Computed values

Formula & Space group & System & Theory & Remark & Result & expt. \\
\hline
hexagonal La3CuSnSe7 & P6_3 & - & hybrid DFT (HSE06) & - & calculated direct band gap 2.279 eV & - \\
cubic Ba2TlTaO6 & Fm-3m & uniaxial strain ∥ [001]: -1.6% & DFT (LDA) & - & calculated direct band gap 2.768 eV & - \\
orthorhombic AlB2N3 & Imm2 & under biaxial strain of -1% in the (010) plane & DFT (r2SCAN) & - & calculated direct band gap 3.817 eV & - \\
trigonal Cu3O & P-31m & external pressure of 6 GPa & hybrid DFT (HSE06) & doubtful & calculated direct band gap 0.856 eV & - \\
hexagonal ordered Cd0.5Hg0.5O & P6_3/mmc & - & WC & - & calculated direct band gap 0.405 eV & - \\
trigonal ordered GaP0.75As0.25 & P3m1 & under biaxial strain of +0.5% in the (11-20) plane & hybrid DFT (HSE06) & - & calculated direct band gap 1.808 eV & - \\
orthorhombic NaO2Cl & Cmcm & - & hybrid DFT (HSE06) & - & calculated direct band gap 4.807 eV & - \\
Hg2InAlCl4 & Cm & - & DFT (r2SCAN) & - & calculated direct band gap 1.629 eV & - \\
tetragonal CsBaAs & P4/nmm & - & DFT (PBEsol) & - & calculated direct band gap 0.824 eV & - \\
monoclinic Cd6S5Se & C2/m & - & hybrid DFT (HSE06) & - & calculated direct band gap 0.941 eV & - \\
orthorhombic In2Al2AsSb3 & Pmm2 & at the lattice parameters of In2Ga2AsSb3 & hybrid DFT (HSE06) & - & calculated direct band gap 0.988 eV & - \\
cubic Ba2GaBiO6 & Fm-3m & - & hybrid DFT (HSE06) & - & calculated direct band gap 0.578 eV & - \\
tetragonal Cu2ZnTiS4 & I-42m & - & hybrid DFT (HSE06) & - & calculated direct band gap 1.889 eV & - \\
monoclinic MgPb2I6 & C2/m & uniaxial strain ∥ [010]: -1.5% & HSE12s & - & calculated direct band gap 3.310 eV & - \\
orthorhombic CdP2 & - & under biaxial strain of -2.4% in the (001) plane & TASK & - & calculated direct band gap 2.263 eV & unstrained CdP2 (P43212): band gap 2.02 eV (single crystal, 293 K) \\
monoclinic Pb6S3SeTe2 & C2/m & shear strain of +5.4% between the [010] and [100] directions & hybrid DFT (HSE06) & - & calculated direct band gap 0.837 eV; strain energy E_s 13.12 meV/atom; shear stress σ_s 2.633 GPa & - \\
cubic Rb3PTe4 & I-43m & - & TPSSh & - & calculated direct band gap 1.442 eV & - \\
anatase TiO2 & I4_1/amd & under biaxial strain of +2% in the (100) plane & hybrid DFT (HSE06) & - & calculated direct band gap 3.931 eV & unstrained TiO2 (anatase, I41/amd): smallest direct gap 3.98 eV (experiment quoted from earlier work) \\
Ca2CdSbBi & Cmc21 & on the lattice of Ca2MgSbBi & DD-PBE0 & - & calculated direct band gap 0.542 eV & - \\
tetragonal CdAs2 & I4_122 & external pressure of 3 GPa & DFT (PBEsol) & - & calculated direct band gap 0.814 eV & - \\
orthorhombic GaIn4P2As3 & Imm2 & under biaxial strain of +3% in the (001) plane & SOGGA11 & doubtful: the gap is so narrow that the bands may be crossed or inverted & calculated direct band gap 0.105 eV & - \\
rhombohedral MgBe4S2Se3 & R3m & - & hybrid DFT (HSE06) & - & calculated direct band gap 4.620 eV & - \\
monoclinic Ag2PbO2 & C2/c & +2.4% equibiaxial strain in (010), other strain components zero & DFT (LDA) & - & calculated direct band gap 1.682 eV & - \\
tetragonal B2NP & P-4m2 & under biaxial strain of -1.5% in the (110) plane & DFT (r2SCAN) & - & calculated direct band gap 1.450 eV & - \\
trigonal Cs3FI2 & P-3m1 & at the lattice parameters of Cs3FBr2 & DD-r2SCANH & - & calculated direct band gap 6.579 eV & - \\
rhombohedral Zn3In2O6 & R3m & - & r2SCAN0 & - & calculated direct band gap 3.321 eV & Zn3In2O6 (lamellar, wurtzite-type ZnO slabs interspersed with InO3 lamella, R-3m): band gap 2.6 eV \\
wolframite-type GaTaO4 & P2/c & uniaxial strain ∥ [100]: +1% & TASK & - & calculated direct band gap 4.960 eV & - \\
orthorhombic ordered Ba0.5Sr0.5O2 & Cmmm & under biaxial strain of +1% in the (100) plane & RS-DDH & - & calculated direct band gap 5.514 eV & - \\
rhombohedral Al5N2P3 & R3m & uniaxial strain ∥ [11-20]: -0.8% & SCAN & - & calculated direct band gap 0.172 eV & - \\
Zr3N4 & Fd-3m & - & GW (G0W0 from r2SCAN) & - & calculated direct band gap 1.435 eV & Zr3N4 (cubic (c-Zr3N4), I-43d): band gap 1.6 eV \\
β-Si3N4 & P63/m & - & PBE0 & - & calculated direct band gap 6.807 eV & Si3N4 (γ, spinel, Fd-3m): band gap 5.05 eV (direct) \\
monoclinic AgSbO2 & C2/c & - & DD-r2SCANH & - & calculated direct band gap 2.779 eV & - \\